Crystal, Symmetry, System, Functional, Remark, Result, experiment
cubic NiPd3In8, Pm-3m, -, LDA, doubtful, density of electronic states g(E) within roughly 0.4 eV on either side of the Fermi level 0.347 states/eV per atom, -
monoclinic PdSnS4, C2/m, -, r2SCAN+D3(BJ), -, calculated band gap 0.68 eV, -
tetragonal Sc2FePd, P4/mmm, -, PBEsol, -, volume 15.8 Å3/atom, -
hexagonal silicon carbide (SiC), P-6m2, under 2 GPa, LDA, -, volume 12.4 Å3/atom, SiC (R3m) at ambient pressure: volume 10.35 Å³/atom (diffraction)
triclinic Ge2SSe3, P-1, -, MS1, -, density of electronic states g(E) within roughly 0.4 eV on either side of the Fermi level 0.278 states/eV per atom, -
tetragonal Zn2PBr, I-42d, "-1.5% strain along [001], no Poisson relaxation", r²SCAN, -, average nearest-neighbour interatomic distance 2.376 Å; smallest first-neighbour distance of phosphorus 2.266 Å; d_max from P to its first coordination shell 2.266 Å, -
rhombohedral CdCo3O4, R-3m, -, PBEsol+U, not the ground state, magnetic moment 1.12 μ_B/atom, -
trigonal MgLaAlPb2, P3m1, -, r²SCAN, -, E_f -0.38 eV atom⁻¹, -